| Formula | Space group | System | experiment | Method | Remark | Result |
|---|---|---|---|---|---|---|
| trigonal CWZr | P3m1, no. 156 | - | - | r2SCAN | - | electronic DOS in a window of about ±0.2 eV centered on the Fermi energy 0.326 states/eV per atom; mean magnitude of the group velocity on the Fermi surface 2.204 10⁵ m/s; arithmetic mean of the Voigt and Reuss shear moduli 105.6 GPa; E_VRH 275.0 GPa; elastic stiffness coefficient c11 399.7 GPa; elastic stiffness coefficient c12 153.5 GPa |
| tetragonal Al6TiW | P4/mmm, no. 123 | - | - | r2SCAN | - | electronic DOS in a window of about ±0.2 eV centered on the Fermi energy 0.256 states/eV per atom; arithmetic mean of the Voigt and Reuss shear moduli 106.0 GPa; E_VRH 252.6 GPa; elastic stiffness coefficient c11 238.6 GPa; elastic stiffness coefficient c12 117.1 GPa; elastic stiffness coefficient c13 57.13 GPa |
| rhombohedral Al2PSb | R-3m, no. 166 | - | - | RPBE | - | electronic DOS in a window of about ±0.2 eV centered on the Fermi energy 0.384 states/eV per atom; mean magnitude of the group velocity on the Fermi surface 8.538 10⁵ m/s; orientationally averaged unscreened plasma frequency 6.513 eV; basal-plane Drude plasma energy ħω_p 6.811 eV; Drude plasma energy ħω_p along the c axis 5.871 eV; direction-averaged ρλ 11.27 10⁻¹⁶ Ω m² |
| 9R Li | - | applied [11-20]–[0001] shear of +3.38% | - | AM05 | - | electronic DOS in a window of about ±0.2 eV centered on the Fermi energy 0.502 states/eV per atom; mean magnitude of the group velocity on the Fermi surface 7.712 10⁵ m/s |
| antiperovskite Ca3GeN | - | - | - | PBEsol | - | electronic DOS in a window of about ±0.2 eV centered on the Fermi energy 0.745 states/eV per atom; orientationally averaged unscreened plasma frequency 2.862 eV; direction-averaged ρλ 18.67 10⁻¹⁶ Ω m² |
| TiTaRuAl | P4mm | - | - | LDA+SOC | - | electronic DOS in a window of about ±0.2 eV centered on the Fermi energy 1.081 states/eV per atom; mean magnitude of the group velocity on the Fermi surface 2.491 10⁵ m/s |
| TiAl2 | I4/mmm | - | - | r2SCAN | - | electronic DOS in a window of about ±0.2 eV centered on the Fermi energy 0.473 states/eV per atom; mean magnitude of the group velocity on the Fermi surface 4.824 10⁵ m/s; orientationally averaged unscreened plasma frequency 4.953 eV; basal-plane Drude plasma energy ħω_p 5.240 eV; Drude plasma energy ħω_p along the c axis 4.323 eV; direction-averaged ρλ 12.61 10⁻¹⁶ Ω m² |
| cubic In3La | Pm-3m, no. 221 | - | - | PBEsol | - | electronic DOS in a window of about ±0.2 eV centered on the Fermi energy 0.495 states/eV per atom; orientationally averaged unscreened plasma frequency 5.825 eV; direction-averaged ρλ 11.81 10⁻¹⁶ Ω m² |
| cubic NbW3 | Pm-3m, no. 221 | - | - | PBEsol | - | electronic DOS in a window of about ±0.2 eV centered on the Fermi energy 1.422 states/eV per atom; mean magnitude of the group velocity on the Fermi surface 3.509 10⁵ m/s |
| Ga-I | - | external pressure of 10 GPa | - | revPBE | - | electronic DOS in a window of about ±0.2 eV centered on the Fermi energy 0.156 states/eV per atom; mean magnitude of the group velocity on the Fermi surface 8.843 10⁵ m/s |
| orthorhombic O3PbSr2 | Immm, no. 71 | - | - | r²SCAN+rVV10 | - | electronic DOS in a window of about ±0.2 eV centered on the Fermi energy 0.133 states/eV per atom |
| rhombohedral Ga2Li3 | R-3m, no. 166 | - | - | WC | - | electronic DOS in a window of about ±0.2 eV centered on the Fermi energy 0.185 states/eV per atom |
| MAX-phase CGeTi2 | - | - | - | PBEsol | - | electronic DOS in a window of about ±0.2 eV centered on the Fermi energy 0.389 states/eV per atom |
| tetragonal NbSi4W | P4/mmm, no. 123 | lattice parameters set to VWSi4 values | - | PBEsol | - | electronic DOS in a window of about ±0.2 eV centered on the Fermi energy 0.221 states/eV per atom; orientationally averaged unscreened plasma frequency 3.917 eV; basal-plane Drude plasma energy ħω_p 4.427 eV; direction-averaged ρλ 20.78 10⁻¹⁶ Ω m²; in-plane ρλ product 16.48 10⁻¹⁶ Ω m²; ρ0 × λ (∥ c) 43.46 10⁻¹⁶ Ω m² |
| hexagonal C2HfZr | P-6m2, no. 187 | - | - | PBEsol | - | electronic DOS in a window of about ±0.2 eV centered on the Fermi energy 0.140 states/eV per atom; arithmetic mean of the Voigt and Reuss shear moduli 150.6 GPa; E_VRH 374.6 GPa; elastic stiffness coefficient c11 433.7 GPa; elastic stiffness coefficient c12 130.0 GPa; elastic stiffness coefficient c13 178.1 GPa |
| half-Heusler MgPtSb | - | - | - | PBEsol | - | electronic DOS in a window of about ±0.2 eV centered on the Fermi energy 0.409 states/eV per atom; mean magnitude of the group velocity on the Fermi surface 8.064 10⁵ m/s; arithmetic mean of the Voigt and Reuss shear moduli 37.98 GPa; E_VRH 101.5 GPa; elastic stiffness coefficient c11 148.2 GPa; elastic stiffness coefficient c12 80.16 GPa |
| hexagonal MgPt | P-6m2, no. 187 | - | - | PBE+SOC | - | electronic DOS in a window of about ±0.2 eV centered on the Fermi energy 0.466 states/eV per atom; mean magnitude of the group velocity on the Fermi surface 7.757 10⁵ m/s |
| tetragonal MoW2 | I4/mmm, no. 139 | - | - | LDA+SOC | - | electronic DOS in a window of about ±0.2 eV centered on the Fermi energy 0.504 states/eV per atom; mean magnitude of the group velocity on the Fermi surface 7.075 10⁵ m/s |
| Ba | Im-3m | at 4.5 GPa | - | LDA | - | electronic DOS in a window of about ±0.2 eV centered on the Fermi energy 1.116 states/eV per atom; mean magnitude of the group velocity on the Fermi surface 4.637 10⁵ m/s |
| Heusler AlCu2Ti | - | - | - | r2SCAN | - | electronic DOS in a window of about ±0.2 eV centered on the Fermi energy 0.406 states/eV per atom; mean magnitude of the group velocity on the Fermi surface 5.211 10⁵ m/s |
| trigonal AgCu2Ru | P3m1, no. 156 | - | - | PBEsol | - | electronic DOS in a window of about ±0.2 eV centered on the Fermi energy 0.818 states/eV per atom; mean magnitude of the group velocity on the Fermi surface 4.202 10⁵ m/s; orientationally averaged unscreened plasma frequency 6.263 eV; basal-plane Drude plasma energy ħω_p 6.773 eV; Drude plasma energy ħω_p along the c axis 5.094 eV; direction-averaged ρλ 7.013 10⁻¹⁶ Ω m² |
| TiTaAl2 | Pmmm | - | - | PBEsol | - | electronic DOS in a window of about ±0.2 eV centered on the Fermi energy 0.631 states/eV per atom; mean magnitude of the group velocity on the Fermi surface 4.217 10⁵ m/s; arithmetic mean of the Voigt and Reuss shear moduli 71.28 GPa; E_VRH 183.4 GPa; orientationally averaged unscreened plasma frequency 5.115 eV; direction-averaged ρλ 10.01 10⁻¹⁶ Ω m² |
| cubic Pd3Sc | Pm-3m, no. 221 | lattice parameters set to YPd3 values | - | LDA | - | electronic DOS in a window of about ±0.2 eV centered on the Fermi energy 0.738 states/eV per atom; mean magnitude of the group velocity on the Fermi surface 3.464 10⁵ m/s; arithmetic mean of the Voigt and Reuss shear moduli 55.09 GPa; E_VRH 143.2 GPa; elastic stiffness coefficient c11 168.5 GPa; elastic stiffness coefficient c12 94.38 GPa |
| body-centered cubic Mo | - | external pressure of 10 GPa | Mo (Im-3m): product of resistivity and mean free path = 6.2 10⁻¹⁶ Ω m² (film, 295 K, by Fuchs' model, Fuchs-Sondheimer fit of resistivity against thickness); Mo (Im-3m) at ambient pressure: plasma energy = 7.2 eV (295 K, Drude fit) | LDA | - | electronic DOS in a window of about ±0.2 eV centered on the Fermi energy 0.620 states/eV per atom; mean magnitude of the group velocity on the Fermi surface 8.324 10⁵ m/s; orientationally averaged unscreened plasma frequency 9.447 eV; direction-averaged ρλ 5.385 10⁻¹⁶ Ω m² |
| tetragonal BSc2Si2 | I4/mmm, no. 139 | - | - | PBE | - | electronic DOS in a window of about ±0.2 eV centered on the Fermi energy 0.519 states/eV per atom |
| hexagonal BMo | P-6m2, no. 187 | lattice parameters set to MoC values | - | PBEsol | - | electronic DOS in a window of about ±0.2 eV centered on the Fermi energy 0.782 states/eV per atom; mean magnitude of the group velocity on the Fermi surface 4.852 10⁵ m/s; orientationally averaged unscreened plasma frequency 7.596 eV; basal-plane Drude plasma energy ħω_p 6.921 eV; Drude plasma energy ħω_p along the c axis 8.792 eV; direction-averaged ρλ 4.855 10⁻¹⁶ Ω m² |
| rock-salt SY | Fm-3m, no. 225 | - | - | r2SCAN | - | electronic DOS in a window of about ±0.2 eV centered on the Fermi energy 0.439 states/eV per atom; mean magnitude of the group velocity on the Fermi surface 9.025 10⁵ m/s |
| hexagonal AuGeLu | P6_3mc, no. 186 | external pressure of 8 GPa | - | revPBE | doubtful | electronic DOS in a window of about ±0.2 eV centered on the Fermi energy 0.141 states/eV per atom |
| cubic LuNi2Sn | Fm-3m, no. 225 | lattice parameters set to LuPd2Sn values | - | LDA | - | electronic DOS in a window of about ±0.2 eV centered on the Fermi energy 0.703 states/eV per atom; mean magnitude of the group velocity on the Fermi surface 4.127 10⁵ m/s; highest spin moment of any atom 0.000 μ_B |
| trigonal PdTe2 | P-3m1, no. 164 | - | plasma energy = 4.5 eV (in the basal plane, 10 K, infrared reflectivity), plasma energy = 4.5 eV (roughly, in the basal plane, at a low temperature, from the optical conductivity's spectral weight, on a single crystal) | PBEsol | - | electronic DOS in a window of about ±0.2 eV centered on the Fermi energy 0.479 states/eV per atom; mean magnitude of the group velocity on the Fermi surface 6.661 10⁵ m/s; orientationally averaged unscreened plasma frequency 5.695 eV; basal-plane Drude plasma energy ħω_p 5.853 eV; Drude plasma energy ħω_p along the c axis 5.364 eV; direction-averaged ρλ 12.84 10⁻¹⁶ Ω m² |
| β-MgPd3 | Pm-3m, no. 221 | - | - | r2SCAN | - | electronic DOS in a window of about ±0.2 eV centered on the Fermi energy 0.876 states/eV per atom; mean magnitude of the group velocity on the Fermi surface 3.313 10⁵ m/s; orientationally averaged unscreened plasma frequency 6.043 eV; direction-averaged ρλ 8.413 10⁻¹⁶ Ω m² |
| TaMo3 | P4/mmm | - | - | PBE+SOC | - | electronic DOS in a window of about ±0.2 eV centered on the Fermi energy 0.500 states/eV per atom; mean magnitude of the group velocity on the Fermi surface 6.774 10⁵ m/s |